With HSE06+D3, we obtain for Pt<sub>3</sub>SeS<sub>5</sub> (space group No. 8) a mean spacing of neighbouring layers of 5.189 Å.
With HISS, we obtain for a (10-11) film of Fr2BiF6 (about 8 Å thick (on the ordered crystal's own axes)) a work function Φ of 6.76 eV.
With MACE-MPA-0 (machine-learned potential), we obtain for intermetallic TiVWMn(110) (space group No. 216) (8.5 Å thick) a surface formation energy of 2.33 J m⁻².
Calculations on CdInSbSe(11-20) (space group No. 160) (6.7 Å thick) with r2SCAN yield an E<sub>vac</sub> − E<sub>CBM</sub> of 3.99 eV.
Calculations on the (110) face of zirconium molybdenum oxide ZrMoO<sub>4</sub> (space group No. 141) (3.5 Å thick) with PBEsol+SOC yield a net magnetic moment μ of 0.25 Bohr magnetons per atom.
With PBEsol+DMFT, we obtain for the zirconium niobium molybdenum sulfide ZrNb<sub>2</sub>MoS<sub>8</sub> (space group No. 156) a largest local d moment surviving at long times in the paramagnet of 0.294 μ_B and a largest equal-time local magnetic moment of any d shell of 1.771 μ_B.
Measurements on Au (Fm-3m) find a mean surface energy of 1.39 J/m² (polycrystal). Calculations on Au(10-10) (space group No. 225) (11.1 Å thick) with PBEsol yield a surface formation energy of 1.14 J m⁻².
With r2SCAN, we obtain for a substitutional As impurity at the Se site in Ba<sub>2</sub>Zn<sub>2</sub>O<sub>2</sub>SeTe (space group No. 156) (on 1 of 4 sublattice sites) a theoretical maximum gap around the Fermi energy of 2.052 eV and a theoretical highest occupied to lowest unoccupied eigenvalue gap of 0.000 eV.
Calculations on intermetallic BaMgZn<sub>2</sub>Ga<sub>2</sub>(11-20) (space group No. 164) (8.8 Å thick) with PBEsol yield a surface formation energy of 0.80 J m⁻².
With PBEsol, we obtain for the scandium indium aluminum nitride ScIn<sub>3</sub>AlN<sub>5</sub> (space group No. 44) a lowest Γ-point phonon frequency excluding acoustic modes (imaginary reported as negative) of 79.22 cm⁻¹.
Calculations on a neutral S monovacancy (site 8 of 8) in ordered Mg<sub>0.25</sub>Zn<sub>0.75</sub>S (space group No. 156) (periodic cell with 48 atoms) with PBEsol yield a mean radial displacement of the defect's first coordination shell (positive outward) of -0.171 Å and a largest atomic shift in the host crystal of 0.705 Å.
With HSE06, we obtain for a neutral Ca-on-Au antisite in CaAu2In (space group Fm-3m) (32-atom cell) a density of states within about 0.4 eV of the Fermi energy of 0.342 states/eV per atom.
With HSE06, we obtain for the (11-20) surface of In3Ga2As2Sb3 (space group R3m) (8.8 Å film) a theoretical E<sub>gap</sub> of 1.34 eV.
With HSE06, we obtain for a substitutional P impurity at the Ge site in ordered Ge<sub>0.125</sub>Si<sub>0.875</sub> (space group No. 13) (on 1 of 4 sublattice sites) a theoretical maximum gap around the Fermi energy of 1.091 eV and a theoretical highest occupied to lowest unoccupied eigenvalue gap of 0.000 eV.
With PET-OMat-S (machine-learned potential), we obtain for LaPd<sub>2</sub>GeSb (space group No. 129) a formation energy per atom of -0.90 eV/atom.
With HSE06+D3(BJ), we obtain for NbTeS (space group No. 8) a theoretical E<sub>gap</sub> of 0.00 eV.
Experiment gives TiGe2 (Fddd) a volume of 15.97 Å³/atom (diffraction). With LDA, we obtain for the titanium germanide TiGe<sub>2</sub> (space group No. 180) a volume per atom of 15.1 Å^3/atom.
Calculations on a slab model of the (010) surface of La<sub>2</sub>C<sub>2</sub>O (roughly 9 angstroms thick, using the ordered phase's crystallographic axes, outermost carbon atoms replaced by silicon) with HISS yield a theoretical E<sub>gap</sub> of 0.00 eV.
Measurements on undoped CdSnO3 (Pnma) find a band gap of 3.0 eV (powder). Calculations on a substitutional Nb impurity at the Sn site in cadmium tin oxide CdSnO<sub>3</sub> (space group No. 62) (on 1 of 8 sublattice sites) with PBEsol yield a theoretical maximum gap around the Fermi energy of 1.127 eV and a theoretical highest occupied to lowest unoccupied eigenvalue gap of 0.000 eV.
Calculations on intermetallic Y<sub>2</sub>CoZn(110) (space group No. 123) (9.6 Å thick) with PBEsol yield a work function Φ of 3.36 eV.
Calculations on intermetallic FeCoPd<sub>2</sub> (space group No. 139) with r2SCAN yield a net magnetic moment μ of 1.45 Bohr magnetons per atom.
With PET-OMAD-S (machine-learned potential), we obtain for the yttrium copper aluminum silicide Y<sub>3</sub>CuAl<sub>3</sub>Si<sub>2</sub> (space group No. 189) a formation energy per atom of -0.70 eV/atom.
Calculations on a substitutional Zr impurity at the Nb site in intermetallic NbIr<sub>2</sub>Rh (space group No. 123) (on 1 of 8 sublattice sites) with r2SCAN yield a cell length a of 3.901 Å, a lattice constant c of 3.884 Å, a mean dopant–neighbour distance over the 12 closest atoms of 2.788 Å and a relative variation of the volume per atom of 0.543 %.
With rVV10, we obtain for a substitutional Sb impurity at the Se site (site 1 of 2) in Mo<sub>2</sub>VSe<sub>2</sub>Te<sub>4</sub> (space group No. 156) (on 1 of 8 sublattice sites) (remark: doubtful) a substitutional energy of 1.24 eV.